Task: estimate the PET-MAD-S 1.6 (machine-learned potential) result for monoclinic Pb2HgSn3Se6 in No. 12 (uniaxial [010] strain of -3%) (remark: without LO-TO splitting).
Answer: highest-frequency Γ mode without LO–TO splitting 200 cm⁻¹

Task: estimate the DFT (r2SCAN) result for rhombohedral Fe2Ni2In in No. 166.
Answer: electronic density of states near the Fermi level (within about 0.2 eV) 0.893 states/eV per atom, spin polarization near the Fermi level -63.80 % and maximum local spin moment 3.000 Bohr magnetons

Q: What does PBEsol+DMFT give for Ta3NbN4 in Pmm2?
A: The largest paramagnetic-state d-shell local moment at long times is 0.000 Bohr magnetons, the instantaneous d-shell moment (maximum over sites) is 1.568 Bohr magnetons and the quasiparticle mass enhancement is 1.021.

Q: What does PET-OMat-S+D3(BJ) (machine-learned potential) give for tetragonal NaBeP in No. 129?
A: The mean atomic volume is 14.9 A^3/atom.

Task: estimate the WC result for β-HgS (biaxially strained by +1% in the (001) plane) (remark: doubtful: the pseudopotential, basis or grid may have caused an error; without LO-TO splitting).
Answer: highest-frequency Γ mode without LO–TO splitting 212 cm⁻¹
Measurements on HgS (F-43m) find a highest zone-centre phonon of 177 cm⁻¹ (film, optical spectra).

Q: What does hybrid DFT (HSE06) give for orthorhombic ZrNi3 in No. 69?
A: The computed energy band gap is 0.00 eV.

Task: estimate the vdW-DF-cx result for orthorhombic MoPt2 in No. 71.
Answer: computed energy band gap 0.00 eV

Task: estimate the DFT (r2SCAN) result for Mn3ZnS2Te2 in Pm (+2.4% shear strain between [001] and [010]).
Answer: magnetization M 0.00 Bohr magnetons per atom

Task: estimate the LAK result for rhombohedral Hf2Ru3Ni in No. 166.
Answer: electronic density of states near the Fermi level (within about 0.2 eV) 1.065 states/eV per atom

Task: estimate the vdW-DF3-opt1 result for Ca6SiGeO2 in Imm2.
Answer: mean atomic volume 20.3 A^3/atom

Q: What does hybrid DFT (HSE06) give for Ni2VPO7 in Cm?
A: The lattice parameter a is 6.297 angstrom, the unit-cell parameter b is 8.401 angstrom, the c lattice constant is 4.717 angstrom, the mass per unit volume is 4.238 g/cm^3, the average nearest-neighbor distance is 1.675 angstrom and the lattice angle β of the conventional cell is 102.2 degrees.

Task: estimate the rev-vdW-DF2 result for HfZr2 in P-6m2.
Answer: formation energy 0.04 eV/atom

Q: What does Stillinger-Weber (force field) give for rhombohedral Cd3Hg2Se5 in No. 160 (remark: without LO-TO splitting)?
A: The highest-frequency Γ mode without LO–TO splitting is 254 cm⁻¹.

Q: What does optB88-vdW give for hexagonal YNb2B6 in No. 191 (remark: doubtful: it includes the strain energy of another functional's geometry)?
A: The formation energy is -0.69 eV/atom.

Task: estimate the MACE-MPA-0 (machine-learned potential) result for tetragonal BaSr2CaPt in No. 123.
Answer: formation energy -0.41 eV/atom

Task: estimate the PET-MAD-S 1.6 (machine-learned potential) result for orthorhombic IrRhIn2 in No. 47 (remark: doubtful: it relaxed to a cell whose proportions differ from the given one's by over 8%).
Answer: mean atomic volume 16.7 A^3/atom

Q: What does HSEsol give for Mg2Zn2STe3 in Pmm2 (+1% uniaxial strain along [100])?
A: The computed smallest valence-to-conduction band gap at the same k-point is 2.027 eV.

Task: estimate the DFT (r2SCAN) result for tetragonal V2SiSb3 in No. 115 (constrained to the Ti2SiSb3 lattice).
Answer: electrical resistivity at 300 K 85.7 micro-ohm cm

Q: What does r²SCAN+rVV10 give for trigonal KRbSnCl6 in No. 156?
A: The formation energy is -1.79 eV/atom.

Task: estimate the BLYP result for orthorhombic Ti3NbIr2 in No. 65 (remark: doubtful: it includes the strain energy of another functional's geometry).
Answer: formation energy -0.70 eV/atom

Task: estimate the DFT-PBEsol result for rhombohedral Y2SnSe in No. 166.
Answer: Debye temperature from elastic wave velocities 236.4 K

Q: What does hybrid DFT (HSE06) give for InGa2P2As in Cm (on the lattice of InGa2P2Sb)?
A: The computed energy band gap is 1.13 eV.

Q: What does DFT-PBEsol give for tetragonal AgAcPH in No. 129?
A: The formation energy is -0.77 eV/atom.

Task: estimate the hybrid DFT (HSE06) result for tetragonal TaHfWMo in No. 99 (constrained to the TaNbWMo lattice).
Answer: computed energy band gap 0.00 eV

Task: estimate the PET-MAD-S 1.6 (machine-learned potential) result for Ca2MgAl6C6 in P-31m.
Answer: mean atomic volume 12.6 A^3/atom

Task: estimate the DFT-PBEsol result for tetragonal Sn3Te in No. 123 (remark: doubtful).
Answer: electronic density of states near the Fermi level (within about 0.2 eV) 0.497 states/eV per atom and mean Fermi velocity ⟨v_F⟩ 7.741 10⁵ m/s

Q: What does MACE-MPA-0 (machine-learned potential) give for Ni2AgAl3 in Cmmm?
A: The bulk elastic modulus is 136 GPa.

Q: What does HSE06+BSE give for hexagonal N in No. 194 (uniaxial [11-20] strain of +4.5%)?
A: The E_b^exc of the direct-exciton ground state is 6.190 eV, the E_opt (first bright exciton) is 7.441 eV and the n(589 nm) with excitonic effects is 1.389.
In the lab, unstrained N2 (solid) shows a refractive index of 1.22 (4 K).

Q: What does hybrid DFT (HSE06) give for zinc-blende GaAs ([001] axis strained by +4.5%, remaining dimensions unchanged)?
A: The computed energy band gap is 0.91 eV.
Experimentally, unstrained GaAs (sphalerite, F-43m) has a band gap of 1.42 eV (298 K).

Q: What does r²SCAN+D3(BJ)-ATM give for moganite (SiO2)?
A: The average ε_∞ is 2.375 and the isotropically averaged refractive index n(λ → ∞) is 1.541.
Experimentally, SiO2 (amorphous) has an electronic permittivity of 2.15 (high-frequency dielectric constant). Experimentally, SiO2 (amorphous, fused quartz) has a refractive index of 1.47 (approximate).

Q: What does DFT-PBEsol give for monoclinic Sr2TaNbO7 in No. 8 (biaxially strained by -3% in the (001) plane)?
A: The low-frequency dielectric constant is 9.5.

Q: What does PET-OMat-S (machine-learned potential) give for monoclinic Ir5RhSi4 in No. 12 (biaxially strained by +1.2% in the (001) plane)?
A: The ΔE vs. the undeformed cell is 6.424 meV atom⁻¹ and the average of the two in-plane principal stresses (tension taken as positive) is 5.902 GPa.